DFT results

Calculations on Cs2VI3F (Immm) (+3% uniaxial strain along [010]) with DFT-PBEsol yield a volume of 35.5 Å³/atom.
Calculations on B3AlP3Sb (Cm) with SevenNet-l3i5 (machine-learned potential) yield a volume of 15.1 Å³/atom.
Calculations on NaLuO<sub>2</sub> (P6<sub>3</sub>/mmc) with r²SCAN+rVV10 yield a volume of 13.1 Å³/atom.
Calculations on Zr<sub>3</sub>SeS<sub>5</sub> (R3) (biaxial ε<sub>∥</sub> = -0.5%, (0001) plane) with r²SCAN+D3(BJ) yield a volume of 23.1 Å³/atom.
With DFT (LDA), we obtain for In2SnI4 (C2/m) (at 1.5 GPa) a volume of 33.8 Å³/atom.
Calculations on Cu<sub>2</sub>HgSnSe<sub>2</sub>Te<sub>2</sub> (Fmm2) with DFT-HSE06 yield a volume of 27.7 Å³/atom.
Calculations on V<sub>6</sub>InSb (Pm-3) with HSEsol+SOC yield a volume of 14.3 Å³/atom.
Calculations on CsI<sub>2</sub> (C2/m) with DFT-HSE06 yield a volume of 59.4 Å³/atom.
Calculations on δ1-molybdenum mononitride with DFT (LDA) yield a volume of 9.7 Å³/atom. Experiment gives MoN (P63mc) a volume of 10.01 Å³/atom (diffraction).
With HISS, we obtain for Li<sub>2</sub>HgSiTe<sub>4</sub> (I-42m) a volume of 30.0 Å³/atom.
With PBEsol+D3, we obtain for Al2BAs3 (P3m1) (+3% biaxial strain in the (0001) plane) a volume of 20.5 Å³/atom.
With DFT-HSE06, we obtain for LaYMn<sub>2</sub>Ru<sub>2</sub>P<sub>4</sub> (C222) a volume of 15.5 Å³/atom.